Calculated properties

| compound | symmetry | case | theory | result | experiment |
|---|---|---|---|---|---|
| TlMnF3 (thallium manganese trifluoride) | Pm-3m | - | GGA-PBE | maximum spin magnetic moment on a single atom 4.408 μB | ordered moment = 4.9 μB (for Mn, neutron powder diffraction) |
| Gd3TiSb5 | P63/mcm | - | PBE+U | maximum spin magnetic moment on a single atom 6.930 μB | - |
| Hf3VO8 | C2/m | +2% uniaxial strain along [010] | GGA-PBEsol | maximum spin magnetic moment on a single atom 0.802 μB; strain energy per atom 4.376 meV/atom; stress along the uniaxial loading direction (positive for tension) 6.064 GPa | - |
| KMn3TaO9 | Pmn21 | - | r²SCAN | maximum spin magnetic moment on a single atom 2.980 μB | - |